First-principles data

Crystal; Space group; Case; Theory; Result; experiment
Zn₄Ge₄SiAs₇; P1; middle pair; DFT-r2SCAN; d_min(Si–Si) 5.590 angstrom; -
Zn₃WN₄ (zinc tungsten nitride); Pmn2₁; vanadium at the W position, 1/4 substitution; DFT-HSE06; "calculated maximum bandgap in the neighbourhood of the Fermi energy 3.550 eV; calculated energy of the lowest unoccupied state relative to the highest occupied state 0.000 eV"; undoped Zn3WN4 (Pmn21): band gap = 4.0 eV (powder, diffuse reflectance)
intermetallic PtPd₆Cd; P4/mmm; -; r²SCAN-L; near-Fermi-level density of states (DOS, window half-width ≈ 0.4 eV) 1.307 states/eV per atom; -
NbCr₂Se₆ (niobium chromium selenide); C2/m; -; r²SCAN+rVV10; "near-Fermi-level density of states (DOS, window half-width ≈ 0.4 eV) 0.367 states/eV per atom; DOS spin polarization near EF 43.46 %; maximum spin magnetic moment on a single atom 2.851 Bohr magnetons"; -